{"formula": "fluorite-type PtGa2", "sg": "Fm-3m", "lab value": "volume = 17.21 Å³/atom (diffraction)", "xc": "DFT (r2SCAN)", "volume [Å³/atom]": 17.4}
{"formula": "hexagonal SnCuAu2", "sg": "No. 187", "xc": "PET-OMat-S (machine-learned potential)", "remark": "doubtful: it relaxed to a cell whose proportions differ from the given one's by over 8%", "elastic constant C11 [GPa]": 75.27, "elastic constant C12 [GPa]": 80.54, "elastic constant C13 [GPa]": 80.07, "elastic constant C33 [GPa]": 102.3, "elastic constant C44 [GPa]": 34.31}